Computed values

elpasolite-type K$_{2}$LiFeF$_{6}$, neutral lithium-on-iron antisite defect, calculated in a cell of 40 atoms
functional: r2SCAN+rVV10
calculated widest gap near the Fermi level: 1.537 eV
calculated gap between filled and empty levels: 0.000 eV

SnGe$_{3}$SeTe$_{3}$ (Pm), indium dopant on a tin site, 1 out of 4
functional: HSE06 hybrid DFT
calculated widest gap near the Fermi level: 0.343 eV
calculated gap between filled and empty levels: 0.000 eV

strontium hafnium oxide (SrHfO$_{3}$) (Cmcm), magnesium dopant on a strontium site (4-fold site), 1 out of 8
functional: r2SCAN+D3(BJ)
calculated widest gap near the Fermi level: 4.688 eV
calculated gap between filled and empty levels: 4.688 eV
measured: undoped SrHfO3 (cubic perovskite, Pm-3m): band gap = 6.1 eV

potassium thallium oxide (KTlO$_{2}$) (R$\bar{3}$m), indium dopant on a thallium site, 1 out of 13
functional: HSE06 hybrid DFT
calculated widest gap near the Fermi level: 2.154 eV
calculated gap between filled and empty levels: 2.154 eV

lithium strontium phosphide (LiSrP) (P$\bar{6}$m2)
functional: r2SCANh
calculated widest gap near the Fermi level: 1.608 eV
calculated gap between filled and empty levels: 1.608 eV

ilmenite-type MgGeO$_{3}$
functional: evGW@r2SCAN
calculated widest gap near the Fermi level: 7.356 eV
calculated gap between filled and empty levels: 7.356 eV
measured: MgGeO3 (Pbca): optical gap = 5.68 eV (polycrystal, 295 K, diffuse reflectance)

half-Heusler TiPtGe
functional: HSE06 hybrid DFT
calculated widest gap near the Fermi level: 1.634 eV
calculated gap between filled and empty levels: 1.634 eV

SnGeSi$_{10}$ (Pmm2), lead dopant on a tin site, 1 out of 4
functional: HISS
calculated widest gap near the Fermi level: 0.958 eV
calculated gap between filled and empty levels: 0.958 eV

cadmium mercury zinc telluride (Cd$_{2}$HgZnTe$_{4}$) (R3m), arsenic dopant on a tellurium site (next to 1 Cd and 3 Hg), 1 out of 16
functional: BEEF-vdW
calculated widest gap near the Fermi level: 0.219 eV
calculated gap between filled and empty levels: 0.000 eV

SrSnO3 (P21/m)
functional: DD-r2SCANH
calculated widest gap near the Fermi level: 5.540 eV
calculated gap between filled and empty levels: 5.540 eV
measured: SrSnO3 (Pnma): band gap = 3.9 eV (powder, 295 K, UV-Vis-NIR reflectance)

In4GaAs5 (I-4m2), neutral Ga-on-In antisite (site 1 of 2), 30-atom cell
functional: HSE03
calculated widest gap near the Fermi level: 0.262 eV
calculated gap between filled and empty levels: 0.262 eV
measured: Ga0.2In0.8As (alloy, F-43m): band gap = 0.51 eV (film, 300 K, direct; epitaxial single crystal on (100) GaAs, n = 1e17-1e18 cm-3, electroreflectance)

ZnAl$_{2}$O$_{4}$ spinel (Fd$\bar{3}$m), phosphorus dopant on an oxygen site, 1 out of 16
functional: HSE06 hybrid DFT
calculated widest gap near the Fermi level: 2.491 eV
calculated gap between filled and empty levels: 0.000 eV

LiH3N3C3O3Cl (R3m), neutral H vacancy, 28-atom cell
functional: GGA-PBEsol
calculated widest gap near the Fermi level: 3.086 eV
calculated gap between filled and empty levels: 0.692 eV

SiC2N4 (Pn-3m)
functional: DD-PBE0
remark: doubtful: the step to a band edge, which was taken from another method's bands, may not hold here
calculated widest gap near the Fermi level: 7.373 eV
calculated gap between filled and empty levels: 7.373 eV

francium thallium iodide (Fr$_{2}$Tl$_{3}$I$_{5}$) (C2/m), neutral vacancy on the thallium sublattice (6-fold site), calculated in a cell of 30 atoms
functional: HSE06 hybrid DFT
calculated widest gap near the Fermi level: 3.410 eV
calculated gap between filled and empty levels: 0.000 eV

HfMoO4 (I41/amd), Bi substituting for Mo, 1 in 4
functional: HSE06 hybrid DFT
calculated widest gap near the Fermi level: 1.899 eV
calculated gap between filled and empty levels: 0.000 eV
net spin moment of the cell: 5 μB
largest spin moment on one atom: 1.330 μB